Formula & Space group & System & observed & Method & Remark & Magnetic moment [μB per atom] \\
\hline
PdCo & P-3m1 & - & PdCo (alloy, Fm-3m): saturation moment per atom = 1.165 μB (magnetic induction) & vdW-DF2 & - & 1.05 \\
Zr$_{2}$VRu$_{3}$Si$_{3}$ & Amm2 & - & - & GGA-PBEsol & - & 0.11 \\
RuNiPt$_{2}$ & P4/mmm & in the RuNiCu$_{2}$ lattice & - & GGA-PBEsol & - & 0.00 \\
Mn$_{3}$FeNi$_{12}$ & P4/mmm & - & - & DFT-LDA & - & 1.04 \\
Ba2CuMoSe6 & I4/m & - & - & GGA-PBEsol & - & 0.13 \\
Mg6Cu16Si7-type Hf$_{6}$Ni$_{16}$Ge$_{7}$ & - & - & - & GGA-PBE & - & 0.00 \\
Ba$_{2}$CrVS$_{6}$ & P-3m1 & in the Ba$_{2}$TiVS$_{6}$ lattice & - & GGA-PBEsol & - & 0.25 \\
CrNi$_{3}$ & R-3m & (0001) plane strained biaxially by -2.4% & - & LDA (VWN) & - & 0.00 \\
Pb$_{2}$FeBiO$_{6}$ & P4/mmm & - & - & GGA-PBEsol & - & 0.37 \\
Mn$_{2}$P$_{2}$S$_{3}$Te$_{3}$ & - & 2D form, strained +4% along both in-plane axes & - & GGA-PBEsol & - & 0.86 \\
Ga$_{2}$MnGeTe$_{5}$ & P3m1 & - & - & rev-vdW-DF2 & - & 0.39 \\
Hf$_{3}$Co$_{3}$Ge$_{2}$Si & P-62m & - & - & GGA-PBEsol & doubtful & 0.04 \\